DFT-PBEsol gives the (100) facet of zinc monoxide (P4_2/mnm) (5.5 Å film) a computed band gap of 1.4 eV. Experimentally, bulk ZnO (phase not stated) has a band gap of 3.2 eV (near room temperature).

hybrid DFT (HSE06) predicts that zinc-blende gallium monoarsenide has a computed band gap of 1.4 eV. As measured, it has a band gap of 1.43 eV (bulk).

DFT (r2SCAN) predicts that the (110) facet of H4NBr (P-43m) (11.2 Å film) has a computed band gap of 4.4 eV.

DFT-PBEsol predicts that the (100) facet of CaLi2 (I4/mmm) (13.3 Å film) has an E_vac − E_F of 2.9 eV.

DFT-PBEsol gives Al3InP2O10 (P1) a conduction-band effective mass of 1.66 m₀.

r2SCAN+rVV10 predicts that cubic cobalt zirconium hexafluoride has a spin polarisation of the electronic states near the Fermi level of -100 % and a largest atomic spin magnetic moment of 2.635 Bohr magnetons.

SevenNet-0 (machine-learned potential) gives α-titanium(II) oxide (C2/m) a mean atomic volume of 11 A^3/atom. Experiment gives TiO (C2/m) a volume of 10.80 Å³/atom (diffraction).

WC predicts that the (100) facet of KCuMnS2 (I-4m2) (5.8 Å film) (remark: doubtful: it includes the strain energy of another functional's geometry) has a specific surface energy of 0.8 J m-2.